BiSb3Te6 [Cm, #8], 2D sheet, 2 layers
functional: PBE+D3(BJ)
VBM depth below vacuum: 4.74 eV

CrGeTe3 [R-3, #148], 2D sheet, 2 layers
functional: LDA
VBM depth below vacuum: 5.07 eV

ordered MoSSe0.5Te0.5, 2D sheet
functional: GGA-PBEsol
remark: doubtful
VBM depth below vacuum: 4.91 eV

AlGa2As3 [P3m1], (11-20) surface, 6.0 Å film
functional: LDA
VBM depth below vacuum: 5.23 eV

In3SSe2, 2D sheet
functional: HSE06@PBE
remark: doubtful
VBM depth below vacuum: 6.47 eV

(010)-oriented Ge2N2O surface [Cmc2_1, #36], 8.8 Å film
functional: GGA-PBEsol
VBM depth below vacuum: 6.50 eV

HgS3Sb, 2D sheet
functional: HSE06@PBE
VBM depth below vacuum: 6.80 eV

(010)-oriented ordered Sc0.25Al0.75N surface [Cm, #8], 8.0 Å film
functional: GGA-PBEsol
VBM depth below vacuum: 4.97 eV

fergusonite YNbO4 [C2/c], (110) surface, 14.4 Å film
functional: GGA-PBE
VBM depth below vacuum: 5.49 eV

3R-molybdenum disulphide [R3m, #160], 2D sheet, 3 layers
functional: LDA
remark: doubtful
VBM depth below vacuum: 5.36 eV
experiment: MoS2 (2H monolayer, P63/mmc): ionisation energy 6.02 eV (monolayer, UPS)

zirconium triselenide [P2_1/m, #11], 2D sheet, 1 layer
functional: rev-vdW-DF2
VBM depth below vacuum: 5.44 eV

Ga3SSe2 [Cm, #8], 2D sheet, 2 layers
functional: HSE06@PBE
VBM depth below vacuum: 6.03 eV